{"formula": "Li2WO3(TeO3)", "sg": "P21/c", "xc": "SCAN", "computed Eg [eV]": 4.00}
{"formula": "BiMg2VO6", "sg": "Pnma", "xc": "PBE0", "computed Eg [eV]": 5.42}
{"formula": "Tl2TeBr6", "sg": "P4/mnc", "case": "using the r2SCAN-rVV10 relaxed structure", "xc": "LC-ωPBE", "computed Eg [eV]": 6.72, "experiment": "optical gap = 2.06 eV (optical)"}
{"formula": "indium phosphide", "case": "using the r2SCAN-rVV10 relaxed structure", "xc": "r2SCANh", "computed Eg [eV]": 1.55, "experiment": "band gap = 1.34 eV (zincblende, 298 K, direct)"}
{"formula": "Cs2SnI6", "sg": "Fm-3m", "case": "on the r2SCAN+rVV10 structure", "xc": "HSE06 with spin-orbit coupling", "computed Eg [eV]": 0.63}
{"formula": "cubic lead fluoride", "xc": "MS2", "computed Eg [eV]": 4.46, "experiment": "band gap = 5.0 eV (CaF2 type, approximate)"}
{"formula": "Li2In2GeSe6", "sg": "Cc", "case": "on the r2SCAN+rVV10 structure", "xc": "QSGW with the vertex", "computed Eg [eV]": 2.93, "experiment": "band gap = 2.3 eV"}
{"formula": "Magnéli phase tetratitanium heptoxide", "xc": "B3LYP", "computed Eg [eV]": 1.76, "experiment": "Ti4O7 (phase not stated): optical gap = 0.25 eV (low-temperature phase, approximate, optical absorption onset)"}